First-principles data

According to PET-OMAD-S+D3(BJ) (machine-learned potential), GeAsSe (Pnna) has a mean atomic volume of 23.2 Å3/atom. In the lab, it shows a volume of 24.94 Å³/atom (diffraction). At the optB88-vdW level, Sn4HfGe3N8 (Pm) shows a mean atomic volume of 15.4 Å3/atom. According to PBE, NbRuO4 (P21/c) has a mean atomic volume of 10.4 Å3/atom. According to r2SCAN+D3(BJ), InAl2N2As (P3m1) has a mean atomic volume of 15.7 Å3/atom. According to PBE, GeSi4C (P3m1) has a mean atomic volume of 17.7 Å3/atom. At the LDA level, 3R-MoS2 (R3m) shows a mean atomic volume of 16.9 Å3/atom. When it is measured, the volume is 17.73 Å³/atom (diffraction). At the PBE+D3(BJ) level, MgH4ZnO4 (P2/m) shows a mean atomic volume of 8.0 Å3/atom. According to PBE+D3(BJ), BiSbTe3 (P2/m) has a mean atomic volume of 32.4 Å3/atom. According to MACE-MPA-0 (machine-learned potential), Nb (Im-3m) has a mean atomic volume of 18.2 Å3/atom. Experiment gives it a volume of 18.56 Å³/atom (diffraction). At the PBEsol level, D022 NbAl3 shows a mean atomic volume of 15.7 Å3/atom. At the PET-OMat-S (machine-learned potential) level, ordered MgSe0.75S0.25 (Pm-3m) shows a mean atomic volume of 20.2 Å3/atom. At the PBE level, SnSe2 (Fd-3m) shows a mean atomic volume of 28.2 Å3/atom. In the lab, SnSe2 (P-3m1) shows a volume of 25.73 Å³/atom (diffraction). According to PBEsol, h-ScN has a mean atomic volume of 13.1 Å3/atom. In experiments on ScN (Fm-3m), the volume is 10.94 Å³/atom (diffraction). At the SevenNet-0+D3(BJ) (machine-learned potential) level, YNbO4 (P21/c) shows a mean atomic volume of 13.4 Å3/atom. When YNbO4 (C2/c) is measured, the volume is 12.22 Å³/atom (diffraction). According to PBEsol, Ca2N (R-3m) has a mean atomic volume of 23.2 Å3/atom. When it is measured, the volume is 24.02 Å³/atom (298 K, diffraction). At the PBE+D3(BJ) level, AlVSe4 (P2/m) shows a mean atomic volume of 20.2 Å3/atom. According to PET-OMat-S (machine-learned potential), MgHf2N3I (P4/mmm) has a mean atomic volume of 15.1 Å3/atom. At the PBEsol level, m-HfO2 shows a mean atomic volume of 11.3 Å3/atom. Measurements on it find a volume of 11.53 Å³/atom (diffraction). According to PBE, Hf2ZrSnO8 (Pm) has a mean atomic volume of 11.6 Å3/atom. At the GFN1-xTB (tight binding) level, Ga6NP2As3 (Cm) shows a mean atomic volume of 21.4 Å3/atom. At the PBE level, gamma′-Fe3PdN shows a mean atomic volume of 11.5 Å3/atom. At the MACE-MPA-0 (machine-learned potential) level, TiNb2CN2 (I4mm) shows a mean atomic volume of 10.6 Å3/atom. According to PBE+D3(BJ), SbPO4 (P21/m) has a mean atomic volume of 13.7 Å3/atom. At the PBE level, Ga4Al2P3As3 (Cm) shows a mean atomic volume of 22.2 Å3/atom.